Calculated properties

formula & space group & case & method & remark & result & measured \\
\hline
TaS$_2$ (tantalum disulphide) & - & two-dimensional crystal, +1.5% biaxial strain in its plane & r2SCAN & - & density of states within about 0.2 eV of the Fermi level 0.560 states/eV per atom; energy relative to the unstrained cell 5.150 meV/atom; mean in-plane stress, positive in tension 1.732 N/m & - \\
SrRuO$_3$ (monostrontium ruthenate) & I4/mcm, no. 140 & +2% uniaxial strain along [110] & LDA & - & density of states within about 0.2 eV of the Fermi level 0.717 states/eV per atom; spin polarisation near the Fermi level -14.63 %; largest spin moment on one atom 0.920 μB & SrRuO3 (Pnma): ordered moment 1.4 μB (for Ru, at a low temperature, by neutron diffraction, on a powder) \\
CoPdSi$_2$ & P2$_1$, no. 4 & +3% biaxial strain in the (100) plane & PBEsol & - & density of states within about 0.2 eV of the Fermi level 0.432 states/eV per atom; energy relative to the unstrained cell 15.70 meV/atom; mean in-plane stress, positive in tension 6.627 GPa & - \\
Ta2NbCrN4 & P3m1 & +3.6% biaxial strain in the (0001) plane & AM05 & doubtful & density of states within about 0.2 eV of the Fermi level 0.471 states/eV per atom; energy relative to the unstrained cell 27.68 meV/atom; mean in-plane stress, positive in tension 8.600 GPa & - \\
PdNi & R-3m & started as CuPt type & LDA & - & density of states within about 0.2 eV of the Fermi level 1.750 states/eV per atom; mean Fermi velocity 2.772 10⁵ m/s; spin polarisation near the Fermi level -75.00 %; largest spin moment on one atom 0.804 μB & - \\
In$_4$GaSb$_5$ & R3m, no. 160 & - & rSCAN & doubtful & density of states within about 0.2 eV of the Fermi level 0.024 states/eV per atom & - \\
NaZnO$_4$ & P2/m, no. 10 & - & LDA & - & density of states within about 0.2 eV of the Fermi level 0.703 states/eV per atom & - \\
ZnSiN2 & P-6m2 & at 6 GPa & r²SCAN+rVV10 & - & density of states within about 0.2 eV of the Fermi level 0.244 states/eV per atom; mean Fermi velocity 5.365 10⁵ m/s & - \\
CuAl & R-3m, no. 166 & - & LDA & - & density of states within about 0.2 eV of the Fermi level 0.311 states/eV per atom & - \\
EuPbTi$_2$O$_6$ & P4/mmm, no. 123 & - & revTPSS & doubtful & density of states within about 0.2 eV of the Fermi level 0.629 states/eV per atom; spin polarisation near the Fermi level 70.61 % & - \\
Ti$_2$CS & P6$_3$/mmc, no. 194 & at 8 GPa & WC & - & density of states within about 0.2 eV of the Fermi level 0.248 states/eV per atom & - \\
HfMoC$_2$ & P4/mmm, no. 123 & on the lattice of HfTiC2 & revTPSS & - & density of states within about 0.2 eV of the Fermi level 0.398 states/eV per atom; mean Fermi velocity 6.659 10⁵ m/s & - \\
Al$_3$Zn & Pm-3m, no. 221 & - & AM05 & - & density of states within about 0.2 eV of the Fermi level 0.354 states/eV per atom; mean Fermi velocity 14.59 10⁵ m/s & - \\
RhIrO$_4$ & Cmmm, no. 65 & +1.6% uniaxial strain along [001], other dimensions held & r2SCAN & - & density of states within about 0.2 eV of the Fermi level 0.509 states/eV per atom & - \\
Ni5AuSn2 & Amm2 & -1.5% uniaxial strain along [010] & LAK & - & density of states within about 0.2 eV of the Fermi level 0.536 states/eV per atom & - \\
FeRhPdNi & Pmmm, no. 47 & - & LAK & - & density of states within about 0.2 eV of the Fermi level 0.396 states/eV per atom; mean Fermi velocity 5.599 10⁵ m/s; spin polarisation near the Fermi level -28.85 %; largest spin moment on one atom 3.372 μB & - \\